First-principles data

Task: estimate the DFT-PBE result for monoclinic In<sub>2</sub>AlSc<sub>5</sub>N<sub>8</sub> (P2) ((001) in-plane biaxial strain of -1.5%).
Answer: theoretical energy band gap 1.27 eV

Task: estimate the hybrid DFT (HSE06) result for CuAu-ordered InCuSe<sub>2</sub> ((001) in-plane biaxial strain of +1%) (remark: doubtful: the pseudopotential, basis or grid may have caused an error).
Answer: theoretical energy band gap 0.00 eV
In the lab, InCuSe2 (chalcopyrite, I-42d) shows a band gap of 1.05 eV (p-type).

Q: What does hybrid DFT (HSE06) give for monoclinic AuNaO<sub>2</sub> (C2/m)?
A: The theoretical energy band gap is 2.93 eV.

Q: What does DFT (r2SCAN) give for monoclinic Ta<sub>3</sub>ZrSi<sub>8</sub> (Cm)?
A: The theoretical energy band gap is 0.00 eV.

Task: estimate the PBE0 result for trigonal AlScN<sub>2</sub> (P3m1) (lattice parameters set to GaAlN<sub>2</sub> values).
Answer: theoretical energy band gap 5.08 eV

Task: estimate the GW (G0W0@PBEsol) result for trigonal Cd<sub>3</sub>MgS<sub>2</sub>Se<sub>2</sub> (P3m1).
Answer: theoretical energy band gap 1.79 eV

Task: estimate the HSE06@PBE result for orthorhombic tridymite (SiO<sub>2</sub>) (C222<sub>1</sub>) (under biaxial strain of +2% in the (001) plane, other dimensions fixed).
Answer: theoretical energy band gap 7.21 eV
Experimentally, unstrained SiO2 (α-quartz, P3121) has a band gap of 8.9 eV.

Q: What does DFT (r2SCAN) give for tetragonal Fe<sub>2</sub>LaGe<sub>2</sub> (I4/mmm)?
A: The theoretical energy band gap is 0.00 eV.
In the lab, it shows a band gap of 0 eV (a metal, no gap).

Q: What does revTPSS give for monoclinic Hg<sub>4</sub>Pb<sub>4</sub>S<sub>7</sub>Se (Cm)?
A: The theoretical energy band gap is 1.18 eV.

Q: What does DFT (r2SCAN) give for tetragonal Al<sub>3</sub>AsSb<sub>2</sub> (I-4m2)?
A: The theoretical energy band gap is 1.31 eV.

Task: estimate the DFT-PBE result for orthorhombic PdPtMn<sub>2</sub> (Pmmm) (remark: not the ground state).
Answer: theoretical energy band gap 0.00 eV

Task: estimate the GW (G0W0@PBE) result for rhombohedral GaY<sub>2</sub>Sc<sub>3</sub>N<sub>6</sub> (R3).
Answer: theoretical energy band gap 2.44 eV

Task: estimate the hybrid DFT (HSE06) result for wurtzite GaP (P63mc).
Answer: theoretical energy band gap 2.09 eV
Measurements on GaP (wurtzite, P63mc) find a band gap of 2.13 eV (nanostructure, 4 K).

Q: What does DFT-PBEsol give for a freestanding sheet of SnVSe<sub>4</sub> (uniaxially strained in-plane by +2%, normal to a shortest lattice vector, remaining dimensions unchanged)?
A: The theoretical energy band gap is 0.00 eV.

Task: estimate the hybrid DFT (HSE06) result for orthorhombic Ti<sub>2</sub>SrCaO<sub>6</sub> (Amm2).
Answer: theoretical energy band gap 3.53 eV

Task: estimate the GW (G0W0@PBE) result for orthorhombic MoWO<sub>6</sub> (Amm2) ((001) in-plane biaxial strain of +2%).
Answer: theoretical energy band gap 2.20 eV

Q: What does DFT-PBEsol give for rhombohedral BiAgSe<sub>2</sub> (R-3m) (remark: doubtful: the gap is so narrow that the bands may be crossed or inverted)?
A: The theoretical energy band gap is 0.04 eV.
In experiments on BiAgSe2 (P-3m1), the band gap is 0.6 eV (at an unstated temperature).

Task: estimate the DFT (r2SCAN) result for CoSb3 (Im-3).
Answer: theoretical energy band gap 0.37 eV
Measurements on it find a band gap of 0.2 eV (skutterudite, approximate).

Q: What does rVV10 give for Mn2SSe (P4mm) (+1% biaxial strain in the (001) plane)?
A: The theoretical energy band gap is 0.57 eV.

Q: What does DFT-PBE give for Bi2AlFeO6 (R3) (on the lattice of Bi2RuFeO6)?
A: The theoretical energy band gap is 0.94 eV.

Task: estimate the hybrid DFT (HSE06) result for orthorhombic SnGeSeTe (Pmm2) (remark: doubtful: the step to a band edge, which was taken from another method's bands, may not hold here).
Answer: theoretical energy band gap 0.00 eV

Task: estimate the HSE03 result for tetragonal YPS<sub>4</sub> (I-4).
Answer: theoretical energy band gap 2.59 eV

Q: What does DFT (r2SCAN) give for monoclinic GeSi<sub>5</sub>C<sub>5</sub>Sn (Pm) ((001) in-plane biaxial strain of -2%)?
A: The theoretical energy band gap is 0.00 eV.

Q: What does r2SCAN+rVV10 give for Ga3N2Sb (P3m1) (+2.25% biaxial strain in the (0001) plane)?
A: The theoretical energy band gap is 0.00 eV.